First-principles data

Boltzmann equation in r2SCAN+U predicts that BaNiF4 (space group Cmc21) has a coherence fraction κ_C/κ_L at room temperature (r2SCAN+U, BTE) of 22.99 % and a r2SCAN+U BTE mode-averaged phonon linewidth normalized by frequency at room temperature of 6.54 %.
PBEsol predicts that CeNiTl (space group P-62m, No. 189) has a theoretical density of 10.87 g/cm3 and a Fermi-level density of states of 1.01 per eV per atom.
r2SCAN predicts that Ti3Mn2In (space group P4/mmm, No. 123) has a G-modulus of 74 GPa and a Young's modulus (Y) of 191 GPa.
Boltzmann equation in the hybrid HSE06 predicts that orthorhombic MgSiN2 (space group Pna21, No. 33) (temperature: 300) has a direction-averaged lattice thermal conductivity κ_lat at room temperature from the HSE06 phonon BTE of 58.52 W/(m K), a smallest principal value of the HSE06 BTE lattice thermal conductivity tensor at room temperature of 53.64 W/(m K), a lattice thermal conductivity anisotropy ratio κ_max/κ_min at room temperature (BTE, HSE06) of 1.14, a mode-averaged relative phonon linewidth ⟨Γ/ω⟩ (HSE06 + BTE, 300 K) of 0.40 % and a wave-like tunneling fraction of κ_L at room temperature from the Boltzmann transport equation with HSE06 of 1.00 %. In experiments on it, the thermal conductivity is 23 W/(m K) (polycrystal, 300 K).